1. ordered GaP0.4As0.6 (space group I-4m2): HSE06 computed band gap 1.91 eV; vs measured: GaP0.4As0.6 (alloy, F-43m): band gap = 1.91 eV (300 K)
2. NiAgYGe2 (space group I-4m2): HSE06 computed band gap 0.00 eV
3. wurtzite GeC: r²SCAN computed band gap 2.69 eV
4. ordered BaHf0.5Zr0.5O3 (space group P4/mmm), -2.4% (001) biaxial strain: r²SCAN computed band gap 3.89 eV
5. ordered Cd0.4Mg0.6S0.6Se0.4 (space group R3m): HSE06 computed band gap 2.47 eV
6. Al3InS6 (space group R3), on the lattice of Sc3InS6: GW (G₀W₀@HSE06) computed band gap 2.19 eV
7. Ca5NbO6 (space group C2/m), +2.4% uniaxial strain along [100], other dimensions held: HSE06 computed band gap 0.00 eV
8. Al2SiSe (space group I-42d), with the lattice vectors of Al2SiTe: PBEsol computed band gap 1.18 eV
9. InZn2AgO4 (space group I-42m), ε_[110] = -3%, uniaxial: r2SCANh computed band gap 0.86 eV
10. LiO8 (space group P-1): BEEF-vdW computed band gap 0.00 eV
11. InNi2Au (space group I-4m2): PBEsol computed band gap 0.00 eV
12. Al4Pt2Co (space group R-3m), +2.4% (0001) biaxial strain: HSE06 computed band gap 0.00 eV
13. Al2Ga3N2As3 (space group R3m), with the lattice vectors of Ga3Al2N2P3: HSE12s computed band gap 0.00 eV
14. BeTe (space group F-43m), ε_[001] = +0.5%, uniaxial: HSE06 computed band gap 2.69 eV; vs measured: unstrained BeTe (F-43m): band gap = 2.8 eV (indirect)
15. YGaAlAs3 (space group C2221): DSH computed band gap 1.90 eV
16. beta-BeO: PBEsol0 computed band gap 9.71 eV; vs measured: BeO (wurtzite, P63mc): band gap = 10.6 eV